{"formula": "C18H10Cl2O2S2", "sg": "P-1", "case": "at 0.5 GPa", "xc": "r2SCAN+D4", "volume per atom [Å^3/atom]": 10.7, "experiment": "C18H10Cl2O2S2 (P-1) at ambient pressure: volume = 11.20 Å³/atom (130 K, diffraction)"}
{"formula": "Pd-Co-Sn compound PdCoSn6", "sg": "R-3", "xc": "PBEsol", "N(E) within ~0.2 eV of EF [states/eV per atom]": 0.623}
{"formula": "Fe-Co-Ga compound FeCo2Ga", "sg": "P4/mmm", "xc": "PBEsol+SOC", "net magnetization [μ_B/atom]": 1.22, "experiment": "FeCo2Ga (Fm-3m): saturation moment per atom = 1.29 μB"}
{"formula": "Mn-Fe-Pd compound Mn2Fe5Pd3", "sg": "P2/m", "xc": "HSE06", "remark": "doubtful", "volume per atom [Å^3/atom]": 14.4}
{"formula": "Zn-In-Sn compound Zn2InSn2", "sg": "I4/mmm", "xc": "r2SCAN+SOC", "heat of formation [eV atom⁻¹]": 0.15}
{"formula": "InAl3As4 (indium aluminum arsenide)", "sg": "P2/c", "xc": "PBEsol", "heat of formation [eV atom⁻¹]": -0.17}
{"formula": "Sn5SiGe6", "sg": "P3m1", "case": "-3% (0001) biaxial strain, out-of-plane dimension fixed", "xc": "LDA", "theoretical energy gap [eV]": 0.00}
{"formula": "rhombohedral S", "sg": "R-3", "case": "-2.25% biaxial strain in the (11-20) plane", "xc": "r2SCAN+rVV10", "median optical transition energy [eV]": 5.788, "energy difference ΔE with respect to the unstrained lattice [meV/atom]": 2.571, "average in-plane stress (σxx + σyy)/2 (tensile > 0) [GPa]": -0.786}
{"formula": "PbCdZn2Se4", "sg": "P3m1", "xc": "revPBE0", "theoretical min. direct gap [eV]": 2.880}
{"formula": "Hg5STe4", "sg": "Imm2", "case": "+1% isotropic strain within the (010) plane", "xc": "GAM", "energy difference ΔE with respect to the unstrained lattice [meV/atom]": 0.961, "average in-plane stress (σxx + σyy)/2 (tensile > 0) [GPa]": 0.497}
{"formula": "Cd3HgS3Se", "sg": "P4/mmm", "xc": "PET-MAD-S 1.6 (machine-learned potential)", "bulk modulus [GPa]": 74}
{"formula": "BaSrPt2Ge6 (barium strontium platinum germanide)", "sg": "Amm2", "xc": "WC", "remark": "doubtful: it includes the strain energy of another functional's geometry", "heat of formation [eV atom⁻¹]": -0.71}
{"formula": "gadolinium fluorosulfide (GdSF)", "sg": "P4/nmm", "xc": "TASK", "net magnetization [μ_B/atom]": 2.33}
{"formula": "antiperovskite Sr3SnO", "case": "-2% isotropic strain within the (001) plane", "xc": "MACE-MPA-0 (machine-learned potential)", "energy difference ΔE with respect to the unstrained lattice [meV/atom]": 7.187, "average in-plane stress (σxx + σyy)/2 (tensile > 0) [GPa]": -2.188}
{"formula": "InGa2Se4 (indium gallium selenide)", "sg": "P-42m", "case": "-1.2% isotropic strain within the (100) plane", "xc": "PBEsol", "N(E) within ~0.2 eV of EF [states/eV per atom]": 0.358, "energy difference ΔE with respect to the unstrained lattice [meV/atom]": 0.499, "average in-plane stress (σxx + σyy)/2 (tensile > 0) [GPa]": -0.206}
{"formula": "La2GeI2", "sg": "R-3m", "xc": "LDA", "volume per atom [Å^3/atom]": 35.5, "experiment": "volume = 37.51 Å³/atom (diffraction)"}
{"formula": "Sn2ReS3Se3", "sg": "Cm", "xc": "optB86b-vdW", "N(E) within ~0.2 eV of EF [states/eV per atom]": 0.251}
{"formula": "Mg3Hg2STe4", "sg": "R3m", "xc": "r²SCAN", "heat of formation [eV atom⁻¹]": -0.75}
{"formula": "Pb4SrTe5", "sg": "R-3m", "case": "-1.6% biaxial strain in the (0001) plane", "xc": "PBEsol", "volume per atom [Å^3/atom]": 33.6}
{"formula": "Au-In-Sn compound Au8In3Sn", "sg": "R3m", "xc": "PBEsol", "softest optical mode frequency at q = 0 (negative if unstable) [cm-1]": -56.10}
{"formula": "tetragonal zircon BiVO4", "sg": "I41/amd", "xc": "r²SCAN", "average electron effective mass [m₀]": 1.31}
{"formula": "W2Nb3C5 (tungsten niobium carbide)", "sg": "R-3m", "xc": "TM", "remark": "doubtful: it includes the strain energy of another functional's geometry", "heat of formation [eV atom⁻¹]": -0.33}
{"formula": "Ba-Zn-Hg-In compound Ba6Zn2HgIn3", "sg": "Immm", "xc": "MS-B86bl", "N(E) within ~0.4 eV of EF [states/eV per atom]": 0.749}
{"formula": "UPt2Si2 (uranium platinum silicide)", "sg": "I4/mmm", "xc": "optB88-vdW+SOC", "largest on-site spin moment [μ_B]": 1.761, "maximum absolute m_orb over all atomic sites [μ_B]": 2.174, "experiment": "UPt2Si2 (P4/nmm): ordered moment = 1.67 μB (for U)"}